Calculated properties

MnV2Ta in Immm / r2SCAN+rVV10 / near-Fermi-level density of states (DOS, window half-width ≈ 0.2 eV) 0.647 states/eV per atom / average Fermi velocity 4.311 10⁵ m/s
ZnAu4 in I4/mmm / r²SCAN / calculated density 16.91 g/cm3 / average nearest-neighbor distance 2.777 Å / lattice constant a 2.984 Å / length of lattice vector c 18.83 Å / average Zn-site bond length (12 nearest neighbors) 2.795 Å
ZnTi3N in P63/mmc / PET-OMat-S (machine-learned potential) / formation energy from the elements -0.82 eV atom⁻¹
2H-YCuO2 in P63/mmc, +1% biaxial strain in the (0001) plane / r²SCAN / cell volume per atom 15.5 Å^3/atom
In2Ba in Imma / r²SCAN (remark: without LO-TO splitting) / maximum zone-center phonon frequency (no LO-TO splitting) 137 cm^-1
rhenium nitride tetrachloride in I4, at 4 GPa / DFT-LDA / cell volume per atom 18.3 Å^3/atom
Al4InN3As2 in I-4m2 / DFT-LDA (remark: without LO-TO splitting) / maximum zone-center phonon frequency (no LO-TO splitting) 619 cm^-1
Al2AuNb in P4/mmm / PBEsol+DMFT / calculated band gap 0.00 eV
HfTiC2 in P4/mmm / GGA-PBEsol (remark: without LO-TO splitting) / maximum zone-center phonon frequency (no LO-TO splitting) 655 cm^-1
ZrAl2BaO6 in P-3m1 / DFT-LDA (remark: doubtful: it includes the strain energy of another functional's geometry) / formation energy from the elements -3.17 eV atom⁻¹
GaCsAsH in P3m1 / HSE / lattice constant a 4.146 Å / length of lattice vector c 6.658 Å / calculated density 4.667 g/cm3 / average nearest-neighbor distance 2.147 Å / average nearest-neighbor distance around As (CN = 3) 2.519 Å
AlIn3N2Sb2 in Pmm2 / r2SCAN+SOC / calculated band gap 0.00 eV
BiScO3 in C2/m / DFT-LDA / cell volume per atom 13.8 Å^3/atom; vs experiment: BiScO3 (C2): volume 13.73 Å³/atom (diffraction)
Ir3Si in I4/mcm / DFT-LDA / near-Fermi-level density of states (DOS, window half-width ≈ 0.2 eV) 0.561 states/eV per atom
Cu5Ag in P4/mmm, +0.75% uniaxial strain along [110] / GGA-PBEsol / minimum optical phonon frequency ω_min at the Γ point (imaginary modes negative) 82.43 cm^-1
Nb3TaSe2 in P4mm / vdW-DF3-opt2 / formation energy from the elements -0.54 eV atom⁻¹
ZnMnLa2N in P4/mmm / rMGGAC / near-Fermi-level density of states (DOS, window half-width ≈ 0.4 eV) 0.589 states/eV per atom / largest single-site spin moment (m_max) 3.644 Bohr magnetons
Ga3AlSe4 in C2 / GGA-PBEsol / formation energy from the elements -0.49 eV atom⁻¹
Sr2CN2O in R-3m / MS1 / harmonic average of the effective mass of holes over crystal directions 1.056 m_0
tungsten diselenide in P63mc / optB88-vdW / total energy per atom referenced to the 2H (trigonal prismatic) polymorph 3.82 meV/atom
BaSb2B2O7 in R32 / SevenNet-l3i5+D3(BJ) (machine-learned potential) (remark: without LO-TO splitting) / maximum zone-center phonon frequency (no LO-TO splitting) 993 cm^-1
LaCuS2 in P3m1, at 3 GPa / r²SCAN / minimum optical phonon frequency ω_min at the Γ point (imaginary modes negative) 71.09 cm^-1 / mean clamped-ion dielectric constant 7.807 / n_avg (long-wavelength limit, mean over directions) 2.794 / ne − no 0.002
Ga4InAgS4Se4 in P-42m, +2.25% shear strain between [110] and [001] / HSE / minimum optical phonon frequency ω_min at the Γ point (imaginary modes negative) 41.02 cm^-1
Sn2HfS4Se2 in Cm, +1.2% biaxial strain in the (001) plane / r2SCAN+D3(BJ) / lattice constant a 19.57 Å / b lattice parameter 3.742 Å / length of lattice vector c 6.017 Å / calculated density 5.292 g/cm3 / average nearest-neighbor distance 2.580 Å / shortest S–neighbor distance in the first coordination shell 2.525 Å